Simulation summary

PBEsol gives SrScGa (P4/nmm) (on the lattice of SrScSn) (remark: doubtful) a resistivity from phonons at 300 K (in the basal plane) of 107.7 μΩ cm, a resistivity from phonons at 300 K (along c) of 112.0 μΩ cm, an electron-phonon coupling constant λ of 0.320 and an electrons' mean free path at 300 K of 4.846 nm.
WC gives SnN3Cl (P21/m, no. 11) (remark: doubtful: it includes the strain energy of another functional's geometry) an energy of formation of -0.01 eV per atom.
PBEsol predicts that Li6AgAuO2 (P-6m2, no. 187) (remark: without LO-TO splitting) has a top optical phonon of 691 cm⁻¹.
PBEsol predicts that NiPtF6 (R-3, no. 148) (+0.75% biaxial strain in the (10-10) plane) has a volume of 12.0 Å³ per atom. In experiments on unstrained NiPtF6 (R-3), the volume is 12.00 Å³/atom (diffraction).
HSE06 predicts that GeSn2Te2Se (C2, no. 5) (remark: doubtful: it includes the strain energy of another functional's geometry) has an energy of formation of -0.21 eV per atom.
r²SCAN gives FeHfF6 (R-3m, no. 166) (remark: doubtful: the run may have ended in a false, metastable or unconverged electronic or spin state) a lowest optical phonon at the zone centre (negative if imaginary) of -660.3 cm⁻¹.
SevenNet-0 (machine-learned potential) gives Cu2ZnGeTe3S (Cm) a transverse speed of sound in a polycrystal of 1.449 km/s and an elastic Debye temperature of 165.6 K.
HSE06 predicts that CaAu2Al (P63/mmc, no. 194) has a theoretical band gap of 0.00 eV.
r²SCAN gives CuCoZnGa (F-43m, no. 216) a density of 8.622 g/cm³, a mean distance to the nearest neighbour of 2.526 Å, a lattice constant a of 5.833 Å and a mean distance from the Cu site to its 8 nearest neighbours of 2.526 Å.
HISS+SOC predicts that Ti2IrAg (P4/mmm, no. 123) (on the lattice of Sc2IrAg) has a density of states within about 0.2 eV of the Fermi level of 0.279 states/eV per atom and a mean Fermi velocity of 2.708 10⁵ m/s.
Tersoff (force field) predicts that ordered Ge0.625Si0.375 (Pm, no. 6) (+3.6% biaxial strain in the (001) plane) (remark: without LO-TO splitting) has a top optical phonon of 424 cm⁻¹.
r²SCAN gives In4NAs3 (Pmm2) a density of states within about 0.4 eV of the Fermi level of 0.047 states/eV per atom.
SG4 gives Rh3In (Pm-3m, no. 221) a lowest optical phonon at the zone centre (negative if imaginary) of 128.5 cm⁻¹.
HSE06 gives 8H-carborundum (+1% biaxial strain in the (0001) plane) a theoretical band gap of 2.64 eV. As measured, unstrained SiC (8H, P63mc) has a band gap of 2.86 eV (indirect, exciton gap).
LDA predicts that AgGaSeTe (I212121) has an energy of formation of -0.29 eV per atom.
HSE06+D3(BJ) predicts that TiPtTe4 (P-3m1, no. 164) has a volume of 24.4 Å³ per atom.
PBEsol gives InGa3NP2As (Pmm2) (+3% biaxial strain in the (001) plane) an energy relative to the unstrained cell of 12.91 meV/atom and a mean in-plane stress, positive in tension of 3.410 GPa.
PET-OMat-S (machine-learned potential) predicts that cubic gallium(III) antimonide (-1% biaxial strain in the (001) plane) (remark: without LO-TO splitting) has a top optical phonon of 216 cm⁻¹. Measurements on unstrained GaSb (zinc blende, F-43m) find a highest zone-centre phonon of 225.6 cm⁻¹ (Raman scattering).
PBEsol predicts that Mg5ZnS2Te4 (P3m1, no. 156) (+1.2% biaxial strain in the (0001) plane) has a volume of 29.0 Å³ per atom.
r²SCAN gives CaAgAsO4 (I-4, no. 82) a hole mass (harmonic mean over directions) of 4.834 m_e, a shear modulus (Hill average) of 5.72 GPa, a Young's modulus (Hill average) of 16.53 GPa, an elastic constant C11 of 77.62 GPa and an elastic constant C12 of 56.30 GPa.
r²SCAN gives indium gallium zinc oxide (R3m, no. 160) (+3% shear strain between [0001] and [11-20]) an energy relative to the unstrained cell of 2.119 meV/atom and a shear stress of 1.972 GPa.
SevenNet-l3i5 (machine-learned potential) gives BaPdInAl2 (I4mm, no. 107) a volume of 24.4 Å³ per atom.
PBEsol gives Hf3TaRh2 (P4/mmm, no. 123) a resistivity at 300 K of 25.9 μΩ cm.
LDA predicts that Mg2ZnO3 (Immm, no. 71) (remark: doubtful: it includes the strain energy of another functional's geometry) has an energy of formation of -2.63 eV per atom.